alpha-MoB₂, (112̄2)-oriented surface by DFT-r2SCAN -> workfunction 4.77 eV
ZnAs₂ (space group P4₃2₁2, No. 96) by DFT-HSE06 -> calculated smallest direct band-gap energy E_g,dir 1.80 eV, calculated band gap with SOC 1.72 eV; vs experiment: ZnAs2 (P21/c): band gap = 0.98 eV (300 K, exciton line in transmission plus binding energy), band gap = 0.9 eV (298 K)
Ga₃₆PN₃₅ (space group P3m1, No. 156), start: r²SCAN by GW (G₀W₀@r2SCAN) -> calculated band gap E_g 3.12 eV
Zn8Ge4Si4BiP15 (space group P1), (01-2) surface by DFT-r2SCAN -> surface energy per unit area 0.85 J m-2
NaV₂O₄ (space group Pmmn, No. 59) by r2SCAN+U (remark: the magnetic order is undecided) -> max. atomic moment 1.37 μ_B, net magnetization 0.42 T, energy of the lowest non-ferromagnetic order relative to the ferromagnetic state 0.0 meV per magnetic atom
BiS₂ (space group C2/m, No. 12), (0 0 1)-oriented surface by r2SCAN+rVV10 -> CBM depth below vacuum (semi-local functional) 3.88 eV, semilocal ionization energy 5.18 eV
Mg₅TeSe₄ (space group I4̄m2, No. 119) by r2SCAN+rVV10 -> bulk modulus 48 GPa
U₈TiSb₈Te₇ (space group I4mm, No. 107) by r2SCAN+rVV10 (remark: the magnetic order is undecided) -> magnetic moment 1.13 μB per atom
Ni6CuAl (space group P4/mmm) by DFT-r2SCAN -> magnetic moment 0.36 μB per atom
double perovskite Sr₂ZnTeO₆ (space group I4/m, No. 87) by DFT-HSE06 -> calculated smallest direct band-gap energy E_g,dir 3.51 eV; vs experiment: Sr2ZnTeO6 (C2/m): band gap = 4.14 eV (powder, 298 K, diffuse reflectance)
RbIn₁₁(PF₆)₁₂ (space group P3̄m1, No. 164) by DFT-r2SCAN -> crystallographic density D_x 3.56 g cm⁻³, formation energy ΔE_cp relative to the most competing phases 31 meV atom⁻¹, energy of cohesion 4.02 eV/atom
Bi₄Te₃Se₃ (space group R3m, No. 160) by DFT-HSE06 -> calculated smallest direct band-gap energy E_g,dir 0.63 eV, calculated band gap with SOC 0.16 eV
Nb₃Al (space group Cmcm, No. 63), (0 0 1)-oriented surface by DFT-r2SCAN -> workfunction 4.71 eV
Hf₃Ga₂Sb (space group Pbcm, No. 57), (1 0 0)-oriented surface by the study of adsorption in HSE06+D4 (starting from r2SCAN's structures) -> hydrogen adsorption energy E_ads at the HSE06-D4 level -1.07 eV, CO adsorption energy (HSE06+D4) -2.32 eV, difference in adsorption energies (H minus CO) at the HSE06-D4 level 1.25 eV
LiTiIrAl (space group F-43m) by DFT-r2SCAN -> shear modulus 73 GPa, Young's modulus (Y) 189 GPa
CsDyCdTe₃ (space group Cmcm, No. 63) by r2SCAN+rVV10 -> heat of formation -1.30 eV/atom
Y₅Nb₂O₁₂ (space group C2/m, No. 12) by DFT-HSE06 -> calculated band gap E_g 1.70 eV
CaCu₂Ge₂ (space group I4/mmm, No. 139), (0 0 1)-oriented surface by DFT-r2SCAN -> surface energy per unit area 1.23 J m-2
Cu₂ZnIn₂S₅ (space group Cm, No. 8), substitutional Cr on the In site by the study of a defect (r2SCAN, along one configuration coordinate) -> full width at half-maximum (FWHM) of the defect-related PL band at 300 K 0.21 eV, total Huang-Rhys (HR) factor of the defect centre 6.1
CuCdAlTe₃ (space group Cm, No. 8) by r2SCAN+rVV10 -> crystallographic density D_x 5.52 g cm⁻³, formation energy ΔE_cp relative to the most competing phases 16 meV atom⁻¹, energy of cohesion 3.21 eV/atom
CeNiSb₂ (space group P4/nmm, No. 129) by r2SCAN+rVV10 -> relative area of the {001} form in the equilibrium morphology 2 %
Ti₂NiSi₂ (space group C2/m, No. 12) by DFT-r2SCAN -> magnetic moment 0.00 μB per atom
wolframite-type MnMoO₄ by DFT-r2SCAN -> calculated smallest direct band-gap energy E_g,dir 1.28 eV
quadruple perovskite SmCu₃Mn₄O₁₂, (1 0 0)-oriented surface by DFT-r2SCAN -> surface energy per unit area 1.54 J m-2
MnFe2Sn3 (space group Cmmm) by DFT-r2SCAN -> cell volume per atom 18.7 A^3/atom
ZnIn₂SnP₄ (space group I4̄2m, No. 121) by r2SCAN+rVV10 -> elongation of the Wulff shape 1.04, degree of flatness of the equilibrium particle shape 1, percentage of total facet area from the dominant form in the equilibrium morphology 44 %, surface energy weighted by Wulff facet area fractions 0.93 J m-2, energy of formation of a 5 nm nanocrystal -0.123 eV/atom, sphericity of the Wulff shape 0.946
chalcopyrite CuInS2 (space group I-42d), neutral Cu vacancy, Cu-rich by DFT-r2SCAN -> defect formation energy 0.67 eV
Ti₃Sn₇O₂₀ (space group Cmmm, No. 65), (1 1 0)-oriented surface by DFT-r2SCAN -> surface energy per unit area 1.27 J m-2
Ba₇Sb₃O₂ (space group I4/mmm, No. 139) by r2SCAN+rVV10 -> heat of formation -1.80 eV/atom
Pd₃In (space group Pm3̄m, No. 221), (1 1 1)-oriented surface, sites: 1 by RPA, on RPBE's structures -> E_ads^RPA(CO) -1.42 eV
Ba₂Zr₃S₈ (space group C2/m, No. 12) by r2SCAN+rVV10 -> shear modulus 14 GPa, Young's modulus (Y) 39 GPa
MnFeSi₂ (space group P2₁, No. 4), (1 0 2̄)-oriented surface by DFT-r2SCAN -> surface energy per unit area 1.86 J m-2